DFT results

## Sb2O3 (space group Fd-3m, cubic)
rev-vdW-DF2 results
V/N: 17.1 Å³ per atom
expt.: volume = 17.10 Å³/atom (diffraction)

## ordered Ge0.5Sn0.5HfC (space group P3m1, trigonal)
LDA results
V/N: 17.7 Å³ per atom

## WTaSi4 (space group Pmma, orthorhombic)
PBE results
V/N: 14.5 Å³ per atom

## ZrTaC2 (space group Imma, orthorhombic)
PW91 results
V/N: 12.1 Å³ per atom

## PbGeCO6 (space group P2, monoclinic), at p = 5 GPa
PBE results
V/N: 13.2 Å³ per atom

## BiAlO3 (space group R3m, rhombohedral)
PBE results
V/N: 11.5 Å³ per atom

## BaPbGe2O6 (space group P4/mmm)
SevenNet-0 (machine-learned potential) results
V/N: 12.3 Å³ per atom

## Li2BiNbO6 (space group R-3, rhombohedral)
CHGNet 0.3.0 (machine-learned potential) results
V/N: 11.8 Å³ per atom

## AlB2-type VB2
PBEsol results
V/N: 7.7 Å³ per atom
expt.: volume = 7.93 Å³/atom (295 K, diffraction)

## Zn3InAlO6 (space group R3m)
SevenNet-0 (machine-learned potential) results
V/N: 12.4 Å³ per atom

## delta1-MoN, under uniaxial strain of +1% in the [1-100] direction
PBEsol results
V/N: 10.0 Å³ per atom
expt.: unstrained MoN (P63mc): volume = 10.01 Å³/atom (diffraction)

## Hf3Zr4N7 (space group C2/m, monoclinic)
PET-OMat-S (machine-learned potential) results
V/N: 11.9 Å³ per atom

## ZrNbMo2N4 (space group P2/m, monoclinic), ε_biax = -0.75% in the (001) plane
PBEsol results
V/N: 10.4 Å³ per atom

## ordered Sn0.1Si0.4Ge0.5 (space group I-4, tetragonal), under uniaxial strain of +0.8% in the [001] direction
PET-OMat-S (machine-learned potential) results
V/N: 23.3 Å³ per atom

## Sr3AsBi (space group Pm-3m, cubic), at p = 3 GPa
r2SCAN+SOC results
V/N: 37.0 Å³ per atom

## YLuO3 (space group P3m1, trigonal), under uniaxial strain of +1.6% in the [0001] direction
r²SCAN results
V/N: 13.2 Å³ per atom

## Pb6SSe5 (space group C2/m, monoclinic)
PET-OMat-S (machine-learned potential) results
V/N: 29.5 Å³ per atom

## ordered YSc0.5In0.5N2 (space group R3m, rhombohedral), ε_biax = -1.5% in the (0001) plane
PBE results
V/N: 13.2 Å³ per atom

## anti-K2NiF4-type Ba4Sb2O, under uniaxial strain of +3% in the [110] direction
PBE results
V/N: 37.3 Å³ per atom
expt.: unstrained Ba4Sb2O (I4/mmm): volume = 33.55 Å³/atom (diffraction)

## LaCr2B6 (space group Immm)
r²SCAN results
V/N: 9.5 Å³ per atom

## B1 YTe
LDA results
V/N: 27.4 Å³ per atom
expt.: volume = 28.57 Å³/atom (diffraction)

## β-SnSe, ε_biax = +2% in the (010) plane
rev-vdW-DF2 results
V/N: 27.8 Å³ per atom
expt.: unstrained SnSe (Fm-3m): volume = 27.27 Å³/atom (diffraction)

## GeSi4C4Sn (space group P3m1)
rev-vdW-DF2 results
V/N: 13.4 Å³ per atom

## Zr2InC MAX phase (space group P6_3/mmc, hexagonal)
MACE-MPA-0 (machine-learned potential) results
V/N: 18.4 Å³ per atom

## Ga3As2Sb (space group Cm, monoclinic), under uniaxial strain of -0.8% in the [001] direction
PET-OMat-S (machine-learned potential) results
V/N: 25.8 Å³ per atom

## KLaPt2Sb2 (space group Pmm2, orthorhombic), ε_biax = -1.5% in the (001) plane
PET-OMat-S (machine-learned potential) results
V/N: 26.7 Å³ per atom

## HfNiGeSi (space group Pm), -1.2% biaxial strain in the (001) plane
PBEsol results
V/N: 15.1 Å³ per atom

## LaAuO2 (space group P-6m2, hexagonal)
PBE results
V/N: 18.7 Å³ per atom

## AuAl2Bi2 (space group C2/c, monoclinic), under uniaxial strain of +0.5% in the [001] direction
MACE-MPA-0 (machine-learned potential) results
V/N: 24.5 Å³ per atom

## AlGaZnO4 (space group R3m)
PBE results
V/N: 10.7 Å³ per atom

## WSn2 (space group P6_422, hexagonal)
CHGNet 0.3.0 (machine-learned potential) results
V/N: 20.4 Å³ per atom

## Cd3Zn3S5Se (space group P3m1, trigonal)
PBEsol results
V/N: 22.4 Å³ per atom